First-principles data

monoclinic LiAc2WO6 (P21/c) was studied in r²SCAN+U, where its calculated minimum direct band gap equals 1.83 eV and its calculated SOC-corrected band gap equals 1.66 eV.
Within HSE, monoclinic K5InMo4O16 (C2/c) is found to have a calculated minimum direct band gap of 5.05 eV and a calculated SOC-corrected band gap of 5.05 eV.
Sr7H12At2 (P-6) was studied in HSE, where its calculated minimum direct band gap equals 4.50 eV, its calculated SOC-corrected band gap equals 3.68 eV and its calculated minimum direct band gap with spin-orbit coupling equals 4.15 eV.
Within GW (G₀W₀@r²SCAN), 6H-CdI2 (P3m1) is found to have a calculated minimum direct band gap of 3.95 eV, a spectral weight of the quasiparticle peak at the VBM of 0.78, a Z_CBM of 0.81, a calculated SOC-corrected band gap of 3.44 eV and a calculated minimum direct band gap with spin-orbit coupling of 3.63 eV. In experiments on CdI2 (P63mc), the smallest direct gap is 3.8 eV (at an unstated temperature, by optical reflectivity, on a single crystal) and the band gap is 3.2 eV (an indirect gap, at an unstated temperature, by optical absorption, on a single crystal).